We ran LDA on S substituting for Sb (next to 3 Ga and 1 In) in CuPt-ordered InGaSb2 in R3m (1 in 14) and found that its lattice parameter along the a axis is 4.416 Å, its lattice parameter c is 21.61 Å, its average of the 4 shortest interatomic distances from the doping site is 2.566 Å and its ΔV_atom/V_atom is -1.118 %.
When CSi5 in Imm2 is calculated with PBEsol, the lattice parameter along the a axis is 3.541 Å, the unit cell dimension b is 10.82 Å, the lattice parameter c is 5.092 Å, the mass per unit volume is 2.595 g/cm3, the mean distance to the closest neighbouring atom is 2.061 Å and the shortest interatomic distance is 1.907 Å.
We ran PBE on substitutional B on the Si site (4-fold site) in γ-N4Si3 in Fd-3m (1 in every 12 substituted) and found that its lattice parameter along the a axis is 7.725 Å, its average of the 4 shortest interatomic distances from the doping site is 1.688 Å and its ΔV_atom/V_atom is -2.408 %.
When Ba substituting for Sr in cubic SrTiO3 in Pm-3m (1 in 8) is calculated with r²SCAN, the lattice parameter along the a axis is 3.924 Å and the ΔV_atom/V_atom is 0.828 %.
When substitutional Sb on the S site (next to 3 Ga) in Ga3InS2Se2 in P3m1 (12.5% Sb doping) is calculated with PBE+D3(BJ), the lattice parameter along the a axis is 3.799 Å and the average of the 3 shortest interatomic distances from the doping site is 2.592 Å.
When Co2CuS4 in Fd-3m is calculated with r²SCAN, the lattice parameter along the a axis is 9.425 Å. Experimentally, it has a = 9.461 Å (spinel).
We ran r²SCAN on Al substituting for Si (next to 4 C) in Si2CGe in P-4m2 (12.5% Al) and found that its lattice parameter along the a axis is 3.455 Å, its lattice parameter c is 10.16 Å, its average of the 4 shortest interatomic distances from the doping site is 2.086 Å and its ΔV_atom/V_atom is 0.568 %.
We ran PBE+D3(BJ) on substitutional Nb on the Mo site in MoSe4W in P-6m2 (-1.2% (0001) epitaxial strain, dopant fraction 1/4) and found that its lattice parameter along the a axis is 3.240 Å, its lattice parameter c is 12.77 Å, its average of the 6 shortest interatomic distances from the doping site is 2.551 Å and its ΔV_atom/V_atom is -0.410 %.
When AlCoN2Ti4 in P-6m2 is calculated with PBEsol, the lattice parameter along the a axis is 2.930 Å, the lattice parameter c is 12.98 Å, the mass per unit volume is 5.256 g/cm3, the mean distance to the closest neighbouring atom is 2.212 Å and the shortest interatomic distance is 2.052 Å.
When S3SeSn2 in Cm is calculated with r²SCAN+D3(BJ), the lattice parameter along the a axis is 13.66 Å, the unit cell dimension b is 3.704 Å, the lattice parameter c is 6.403 Å, the mass per unit volume is 4.782 g/cm3, the mean distance to the closest neighbouring atom is 2.591 Å and the cell angle beta (conventional cell) is 117.9 deg.
When substitutional Bi on the Mo site (next to 2 S and 4 Se) in MoSSe in Cm (1 in every 8 substituted) is calculated with PBE+D3(BJ), the lattice parameter along the a axis is 25.32 Å, the unit cell dimension b is 3.308 Å, the lattice parameter c is 5.703 Å, the average of the 6 shortest interatomic distances from the doping site is 2.720 Å and the ΔV_atom/V_atom is 4.765 %.
We ran PBEsol on substitutional B on the C site (next to 4 Si) in C5NbSi4 in Cm (1 in every 25 substituted) and found that its lattice parameter along the a axis is 5.442 Å, its unit cell dimension b is 15.98 Å, its lattice parameter c is 3.121 Å, its average of the 4 shortest interatomic distances from the doping site is 1.956 Å and its ΔV_atom/V_atom is 1.002 %.
When substitutional Zn on the In site in In2N5Y3 in R-3m (1 in every 6 substituted) is calculated with PBE, the lattice parameter along the a axis is 3.447 Å, the lattice parameter c is 40.54 Å, the average of the 6 shortest interatomic distances from the doping site is 2.400 Å and the ΔV_atom/V_atom is -0.834 %.
We ran PBEsol on substitutional Al on the Sn site (site 8 of 10) in GeSn5 in P1 (1 in every 20 substituted) and found that its lattice parameter along the a axis is 4.493 Å, its unit cell dimension b is 7.801 Å, its lattice parameter c is 11.95 Å, its average of the 4 shortest interatomic distances from the doping site is 2.669 Å and its ΔV_atom/V_atom is -1.718 %.
We ran PBEsol on hcp Ag in P63/mmc and found that its lattice parameter along the a axis is 2.865 Å, its lattice parameter c is 4.695 Å, its mass per unit volume is 10.73 g/cm3, its mean distance to the closest neighbouring atom is 2.865 Å and its shortest interatomic distance is 2.865 Å. In experiments on Ag (P63/mmc), a = 2.93, c = 4.79 Å (diffraction). In experiments on Ag (cubic close-packed, Fm-3m), the density is 10.5 g/cm³.
When Br2HfN2Zr in Pmm2 is calculated with PBE+D3(BJ), the lattice parameter along the a axis is 3.578 Å, the unit cell dimension b is 4.106 Å, the lattice parameter c is 8.643 Å, the mass per unit volume is 5.984 g/cm3, the mean distance to the closest neighbouring atom is 2.334 Å and the average distance from Zr to its 4 nearest neighbors is 2.142 Å.